Computed values

With HSE03, we obtain for In4GaSb3As2 [Cm] (remark: doubtful: it includes the strain energy of another functional's geometry) an In4GaSb5–In4GaAs5 mixing energy (Imm2 endmembers as reference) of 11.77 meV/atom.

In experiments on Cs3OCl (Pnma), a = 9.443, b = 4.452, c = 16.32 Å (diffraction, on the paper's own axes). Calculations on Cs3OCl [Pnma] with GGA-PBE yield a lattice parameter a of 9.856 Å, a b lattice parameter of 4.495 Å, a lattice parameter c of 16.63 Å, a density ρ of 4.058 g/cc, an average distance from each atom to its closest neighbor of 2.996 Å and a minimum nearest-neighbour distance of 2.712 Å.

In the lab, SnS2 (P-3m1) shows a formation enthalpy of -154 kJ/mol (298 K). With SevenNet-0 (machine-learned potential), we obtain for 4H-tin disulfide (remark: doubtful: it includes the strain energy of another functional's geometry) a formation energy per atom of -0.36 eV atom⁻¹.

With GGA-PBE, we obtain for the (11-20) surface of LaRu3SiSb [P-6m2] (11.5 Å film) a WF of 4.04 eV.

Calculations on AlIn2GaTe3Se [Immm] with LAK (remark: doubtful: it includes the strain energy of another functional's geometry) yield a formation energy per atom of -0.21 eV atom⁻¹.

Experimentally, Pd (fcc, Fm-3m) has a mean surface energy of 2.1 J/m². Calculations on the (10-10) surface of dhcp Pd [P63/mmc] (9.5 Å film) with MACE-MPA-0 (machine-learned potential) yield an E_surf of 1.39 J/m^2.

With PET-OMat-S (machine-learned potential), we obtain for a neutral Sn vacancy (site 1 of 6) in ordered Si0.5Sn0.5 [P1] (24-atom cell, Si-rich) a defect formation enthalpy ΔHf of 1.61 eV.

With PET-OMat-S (machine-learned potential), we obtain for Fe3Co4Ni5 [Pmmm] a formation energy per atom of -0.05 eV atom⁻¹.

Calculations on a La dopant on a Ba site in orthorhombic barium hydride (1 in 8) with r²SCAN yield a substitution energy of 0.65 eV.

With HSE06@PBE, we obtain for a TaNbO5(010) slab [P21/m] (3.9 Å film) an EA of 3.30 eV.

With GGA-PBE, we obtain for a Sn dopant on a Sb site in C1b MnPtSb (1 in 8) a density of states within about 0.4 eV of the Fermi energy of 0.330 states/eV per atom, an electron spin polarization in an energy window around EF of 52.66 %, a total spin moment ms of the cell of 31.46 μ_B and a highest spin magnetic moment among all atomic sites of 3.858 μ_B.

Calculations on a two-dimensional (2D) nanosheet of As2Se3 (arsenic triselenide) with HSEsol yield an EA of 4.28 eV.

In the lab, Fe (Im-3m) shows a saturation moment per atom of 2.2 μB (bcc, 0 K). With GGA-PBE, we obtain for bcc iron a magnetization M of 2.20 μ_B/atom.

With GGA-PBE, we obtain for a F dopant on an O site (next to 1 Cd, 1 Ga and 2 In) in CdInGaO4 [Imma] (1 in 16) a substitution energy of -0.42 eV.

With DFT-LDA, we obtain for a cubic aluminum phosphide(110) slab (11.7 Å film) an EA of 4.67 eV.

With GGA-PBEsol, we obtain for a CsSeO4(001) slab [I41/amd] (14.6 Å film) a density of states within about 0.2 eV of the Fermi energy of 1.346 states/eV per atom.